First-principles data

- lanthanum tungsten nitride [C2221, orthorhombic]: DFT-HSE06 calculated band-gap energy 2.5 eV; vs observed: LaWN3 (R3c): band gap = 1.2 eV (powder)
- Li6MgPb2 [P3m1, trigonal], no spin: DFT-r2SCAN calculated band-gap energy 0.0 eV
- orthorhombic distrontium silicide [Pnma, orthorhombic]: DFT-PBE calculated band-gap energy 0.4 eV
- K2CS3 [C2/c]: DFT-r2SCAN calculated band-gap energy 1.3 eV